crystal; space group; case; functional; remark; result; experiment
GaAlBi2; R3m; -; WC; -; near-Fermi-level density of states (DOS, window half-width ≈ 0.2 eV) 0.062 states/eV per atom; -
S₅TeZr₃; P3m1, trigonal; +3% axial strain in the [112̄0] direction; r2SCAN+SOC; -; near-Fermi-level density of states (DOS, window half-width ≈ 0.2 eV) 0.184 states/eV per atom; -
Cu3Au-type Cu₃Pt; -; +2% axial strain in the [110] direction; rMGGAC; doubtful: the run may have ended in a false, metastable or unconverged electronic or spin state; "near-Fermi-level density of states (DOS, window half-width ≈ 0.2 eV) 0.430 states/eV per atom; average band velocity magnitude at EF 6.123 10⁵ m/s"; -
CaHfIr₂Nb; I4̄m2, tetragonal; in the CaTiNbIr₂ lattice; LDA; -; near-Fermi-level density of states (DOS, window half-width ≈ 0.2 eV) 0.538 states/eV per atom; -
Hf₃N₂Zr; Amm2, orthorhombic; in the ZrTi₃N₂ lattice; HISS; -; near-Fermi-level density of states (DOS, window half-width ≈ 0.2 eV) 0.289 states/eV per atom; -
NbAl3; P4/mmm; -; HSE06; -; "near-Fermi-level density of states (DOS, window half-width ≈ 0.2 eV) 0.329 states/eV per atom; average band velocity magnitude at EF 7.220 10⁵ m/s"; -
IrZnIn2; P63/mmc; -; LDA; -; near-Fermi-level density of states (DOS, window half-width ≈ 0.2 eV) 0.233 states/eV per atom; -
tetragonal perovskite monostrontium ruthenate; I4/mcm, tetragonal; +1% axial strain in the [001] direction; HSE06; -; "near-Fermi-level density of states (DOS, window half-width ≈ 0.2 eV) 0.166 states/eV per atom; spin polarization P close to the Fermi level -99.94 %; largest on-site spin moment 1.256 μ_B; strain energy per atom 0.823 meV/atom; uniaxial stress (tension positive) 2.279 GPa"; unstrained SrRuO3 (Pnma): ordered moment 1.4 μB (for Ru, neutron powder diffraction)
iron disilicide; Fm3̄m, cubic; under biaxial strain of +2.4% in the (001) plane; MS2; -; "near-Fermi-level density of states (DOS, window half-width ≈ 0.2 eV) 0.881 states/eV per atom; average band velocity magnitude at EF 4.110 10⁵ m/s; strain energy per atom 5.223 meV/atom; average in-plane stress (σxx + σyy)/2 (tensile > 0) 3.234 GPa"; -
BCoLuN; P4/nmm, tetragonal; -; r2SCAN+rVV10; -; near-Fermi-level density of states (DOS, window half-width ≈ 0.2 eV) 0.226 states/eV per atom; -
RhNiCuGa; F-43m; -; r2SCAN; -; "near-Fermi-level density of states (DOS, window half-width ≈ 0.2 eV) 0.362 states/eV per atom; average band velocity magnitude at EF 4.951 10⁵ m/s"; -
La₂PSe; P4/mmm, tetragonal; in the La₂AsSe lattice; PBEsol; -; "near-Fermi-level density of states (DOS, window half-width ≈ 0.2 eV) 0.400 states/eV per atom; average band velocity magnitude at EF 6.435 10⁵ m/s; polarization-averaged intraband plasma energy 4.073 eV; Drude plasma frequency for light polarized in the basal plane 4.054 eV; Drude plasma energy ħω_p along the c axis 4.112 eV; orientation-averaged ρλ product 20.19 10⁻¹⁶ Ω m²"; -
InSbSn; P6₃mc, hexagonal; uniaxial ε_[0001] = +2.4%, ε⊥ = 0; HSEsol+SOC; -; "near-Fermi-level density of states (DOS, window half-width ≈ 0.2 eV) 0.350 states/eV per atom; strain energy per atom 3.884 meV/atom; uniaxial stress (tension positive) 1.696 GPa"; -
Ca₂SiZn; Amm2, orthorhombic; -; HISS; -; "near-Fermi-level density of states (DOS, window half-width ≈ 0.2 eV) 0.340 states/eV per atom; average band velocity magnitude at EF 5.013 10⁵ m/s"; -
AgAlGa₂La; I4̄m2, tetragonal; -; PBEsol; -; "near-Fermi-level density of states (DOS, window half-width ≈ 0.2 eV) 0.240 states/eV per atom; GH 52.51 GPa; VRH-averaged elastic modulus E 131.1 GPa; elastic constant C11 143.8 GPa; elastic constant C12 48.88 GPa; elastic constant C13 61.25 GPa"; -
nickel diantimonide; Fm3̄m, cubic; in the PtSb₂ lattice; optB88-vdW; -; "near-Fermi-level density of states (DOS, window half-width ≈ 0.2 eV) 0.459 states/eV per atom; average band velocity magnitude at EF 5.618 10⁵ m/s; largest on-site spin moment 0.000 μ_B"; -